Computed values

When WGeSi [I4mm] is calculated with rev-vdW-DF2 (remark: doubtful: it includes the strain energy of another functional's geometry), the formation energy is -0.10 eV/atom.
We ran PBE+D3 on monoclinic Ga<sub>2</sub>O<sub>3</sub> (remark: doubtful: it includes the strain energy of another functional's geometry) and found that its formation energy is -1.84 eV/atom. When it is measured, the formation enthalpy is -1080 kJ/mol (298 K).
When Pd<sub>2</sub>Ni<sub>3</sub>Ir<sub>3</sub>Si<sub>8</sub> [Cm] is calculated with DFT (PBE) (remark: doubtful: it includes the strain energy of another functional's geometry), the formation energy is -0.56 eV/atom.
We ran SCAN on InAlSe3 [R32] (remark: doubtful: it includes the strain energy of another functional's geometry) and found that its formation energy is -0.71 eV/atom.
We ran PBE+D3 on SnSi<sub>5</sub>C<sub>3</sub>Ge<sub>3</sub> [Cm] (remark: doubtful: it includes the strain energy of another functional's geometry) and found that its formation energy is 0.35 eV/atom.
We ran PET-OMat-S (machine-learned potential) on Sn<sub>3</sub>GeSi<sub>2</sub>N<sub>8</sub> [Pm] and found that its formation energy is -0.17 eV/atom.
We ran PBE+D3(BJ) on InGaO<sub>3</sub> [Pna2<sub>1</sub>] (remark: doubtful: it includes the strain energy of another functional's geometry) and found that its formation energy is -1.73 eV/atom.
We ran PET-OMAD-S (machine-learned potential) on Mg2SnZn3S3Se3 [P31m] and found that its formation energy is -0.76 eV/atom.
We ran r²SCAN+D3(BJ) on Bi<sub>2</sub>Te<sub>3</sub> [R-3m] (remark: doubtful: it includes the strain energy of another functional's geometry) and found that its formation energy is -0.27 eV/atom. Measurements on Bi2Te3 (R-3m) find a formation enthalpy of -79.21 kJ/mol (powder, 298 K, EMF of concentration cells).
When Ta<sub>2</sub>Mo<sub>2</sub>S<sub>7</sub>Te [Cm] is calculated with PBE+D3(BJ), the formation energy is -0.97 eV/atom.
We ran DFT (PBE) on Sr<sub>2</sub>TiMnO<sub>6</sub> [P4/mmm] (remark: doubtful: it includes the strain energy of another functional's geometry) and found that its formation energy is -2.72 eV/atom.
We ran r2SCAN meta-GGA on SnGeSi<sub>4</sub> [P-1] and found that its formation energy is 0.06 eV/atom.